DFT results

HfPdCuIn [No. 216], +3% biaxial strain in the (110) plane by r2SCAN-L → volume 17.6 Å³/atom
WMo₂Al [No. 131] by GGA-PBEsol → volume 15.0 Å³/atom
HfNbSiN [No. 160] by GGA-PBEsol → volume 14.2 Å³/atom
zinc-blende SiGe [F-43m], +3.6% biaxial strain in the (111) plane by HSE06 → volume 22.6 Å³/atom
CSi₄ [No. 74] by GGA-PBEsol → volume 16.3 Å³/atom
LaYIrPd [F-43m] by SCAN → volume 21.8 Å³/atom
hexagonal diamond Si [No. 194] by PET-OMAD-S (machine-learned potential) → volume 20.0 Å³/atom; vs experimental value: Si (Fd-3m): volume 20.02 Å³/atom (298 K, diffraction)
HfZrSn₂S₈ [No. 12] by r²SCAN → volume 23.8 Å³/atom
NaO4Cl [I-42m] by MACE-MPA-0 (machine-learned potential) → volume 14.4 Å³/atom; vs experimental value: NaO4Cl (Cmcm): volume 13.58 Å³/atom (diffraction)
GeSSe [No. 9] by LAK → volume 27.1 Å³/atom
SrAc2S2H4 [I4/mmm] by SevenNet-0 (machine-learned potential) → volume 19.2 Å³/atom
LiYPtSn [No. 216] by GGA-PBEsol → volume 18.3 Å³/atom
SnSbO₂I [No. 107] by r²SCAN → volume 21.1 Å³/atom
CuHg₂AlS₄ [No. 121] by HISS → volume 21.8 Å³/atom
MoB₃ [No. 166] by WC → volume 9.1 Å³/atom
NbPt₂ [No. 139] by HSE06 → volume 16.0 Å³/atom; vs experimental value: NbPt2 (Immm): volume 15.60 Å³/atom (diffraction)